DFT results

CdPtSn2O6 [Cmmm, No. 65], +0.75% uniaxial strain parallel to [001] | GGA-PBEsol | mean atomic volume 13 Å^3/atom
calcium indate (CaIn2O4) [Cmcm, No. 63] | r²SCAN | mean atomic volume 13 Å^3/atom
α-tin monosulfide [Pnma, No. 62] | HSE | mean atomic volume 25 Å^3/atom [expt.: volume 24.31 Å³/atom (diffraction)]
W2CSi [Imm2, No. 44] | GGA-PBEsol | mean atomic volume 13 Å^3/atom
LuSi [Cmcm] | MACE-MPA-0 (machine-learned potential) | mean atomic volume 21 Å^3/atom
Li3PTe4 [P-43m, No. 215] | HSE | mean atomic volume 40 Å^3/atom
ScAuIn5 [P4/mmm, No. 123] | GGA-PBEsol | mean atomic volume 23 Å^3/atom
W4S5Se3 [P3m1, No. 156], at 1.5 GPa | optB86b-vdW | mean atomic volume 18 Å^3/atom
RbKCaH4 [I4mm, No. 107] | r²SCAN | mean atomic volume 20 Å^3/atom
CaPb2SnTe4 [P4/mmm, No. 123], -2.4% biaxial strain parallel to (001) | TPSS | mean atomic volume 33 Å^3/atom
zinc blende cadmium sulfide, -1% biaxial strain parallel to (110) | GGA-PBEsol | mean atomic volume 25 Å^3/atom [expt.: unstrained CdS (F-43m): volume 24.81 Å³/atom (diffraction)]
MgPb2I6 [C2/m, No. 12] | PET-MAD-S 1.6+D3(BJ) (machine-learned potential) | mean atomic volume 40 Å^3/atom
FrLiHgSe2 [I-4m2] | mBEEF | mean atomic volume 30 Å^3/atom
In2Ga6Se7S [P3m1, No. 156], +1% biaxial strain parallel to (0001) | rVV10 | mean atomic volume 27 Å^3/atom
YHfIn2 [P4/mmm, No. 123] | GGA-PBEsol | mean atomic volume 23 Å^3/atom
C40 chromium disilicide, -3% biaxial strain parallel to (0001) | PET-MAD-S 1.6 (machine-learned potential) | mean atomic volume 11 Å^3/atom [expt.: unstrained CrSi2 (P6422): volume 12.02 Å³/atom (diffraction)]
Ga2NAs [P3m1, No. 156], +0.5% biaxial strain parallel to (0001) | PET-MAD-S 1.6 (machine-learned potential) | mean atomic volume 17 Å^3/atom
tin dioxide (SnO2) [P2_1/c, No. 14] | GGA-PBEsol | mean atomic volume 12 Å^3/atom [expt.: SnO2 (P42/mnm): volume 11.92 Å³/atom (diffraction)]
chalcopyrite zinc germanium arsenide | GGA-PBEsol | mean atomic volume 22 Å^3/atom [expt.: volume 22.40 Å³/atom (diffraction)]
HfNb2O7 [Pa-3] | GGA-PBEsol | mean atomic volume 19 Å^3/atom
spinel nickel germanate, at 4 GPa | HSE | mean atomic volume 10 Å^3/atom
GeC2O4 [C2/c, No. 15] | LDA | mean atomic volume 12 Å^3/atom
NaBaAs [F-43m, No. 216] | r2SCAN+SOC | mean atomic volume 35 Å^3/atom
PTeS [C2/m, No. 12] | GGA-PBEsol | mean atomic volume 23 Å^3/atom
LaPdPt4 [Cmmm, No. 65] | r²SCAN | mean atomic volume 19 Å^3/atom
LaYRu4 [F-43m, No. 216] | SevenNet-0 (machine-learned potential) | mean atomic volume 19 Å^3/atom
Mg2CoZn2Cu [C2/m, No. 12] | r2SCAN+rVV10 | mean atomic volume 14 Å^3/atom
MgSnBr6 [R-3, No. 148] | SevenNet-0 (machine-learned potential) | mean atomic volume 31 Å^3/atom
Ta2NbCN2 [Cm, No. 8] | HSE | mean atomic volume 11 Å^3/atom
Nb5CN4 [P-6m2, No. 187] | vdW-DF-cx | mean atomic volume 11 Å^3/atom
trigonal selenium [P3_121, No. 152], +0.75% uniaxial strain parallel to [1-100] | r2SCAN+D3(BJ) (remark: doubtful: it relaxed to a cell whose proportions differ from the given one's by over 8%) | mean atomic volume 27 Å^3/atom [expt.: unstrained Se (P3221): volume 27.10 Å³/atom (diffraction)]
α-cristobalite germanium dioxide [P4_12_12, No. 92], +0.75% uniaxial strain parallel to [100] | r2SCAN-L | mean atomic volume 14 Å^3/atom [expt.: unstrained GeO2 (P42/mnm): volume 9.26 Å³/atom (diffraction)]